crystal	space group	case	measured	method	remark	result
Mn₃BeTe₄	P3m1	-	-	SevenNet-0 (machine-learned potential)	not the ground state	frequency of the lowest Γ-point optical mode (negative values denote imaginary frequencies) 25.03 cm-1
ordered Sn₀.₂₅Ge₀.₃₇₅Si₀.₃₇₅	Cmm2	-	-	DFT-HSE06	-	frequency of the lowest Γ-point optical mode (negative values denote imaginary frequencies) 69.74 cm-1
ZnMnIn₂F₆	Fm3̄m	-	-	r2SCAN+rVV10	-	largest single-site spin moment (m_max) 4.416 μB
ZnAuHfMg	F4̄3m	-	-	PBEsol+SOC	-	c44 71.98 GPa; ν_VRH 0.324; longitudinal sound speed in the polycrystalline material 4.031 km s⁻¹; transverse wave speed cT in a polycrystalline solid 2.058 km s⁻¹; θD from elastic constants 264.9 K
tin ditelluride	R3̄m	fixed TiTe₂ cell	-	rVV10	without LO-TO splitting	ω_max(Γ) 124 cm-1
Sn₂Mn₂InLi	Imma	-	-	HSE12s	-	volume 23.3 Å^3/atom
Ca2CdI2Br4	C2/m	-	-	HSE06+D3(BJ)	-	formation energy per atom -1.93 eV atom⁻¹
Ag₂GeS₃	Cmc2₁	-	optical gap = 2.04 eV (extrapolated as for an indirect gap, at an unstated temperature, by diffuse reflectance, on a polycrystalline sample)	DFT-HSE06	-	calculated VBM–CBM gap 1.56 eV